Calculated properties

r2SCAN+rVV10 run on ZnTe (space group Cmcm) finished: ω_p,a = 4.37 eV, b-axis plasma energy ħω_p = 2.65 eV, plasma energy along the c direction = 4.31 eV, largest principal plasma frequency = 4.37 eV
DFT (r2SCAN) run on ScBO3 (space group P21/c) finished: atomic volume = 9.5 Å^3/atom [expt.: ScBO3 (R-3c): volume = 9.93 Å³/atom (diffraction)]
DFT (r2SCAN) run on CuAu3Ga3AlTe8 (space group P-4) finished: rigidity modulus = 22 GPa, tensile modulus = 59 GPa
hybrid DFT (HSE06) run on Zn3TeO6 (space group Ia-3) finished: calculated E_gap = 2.84 eV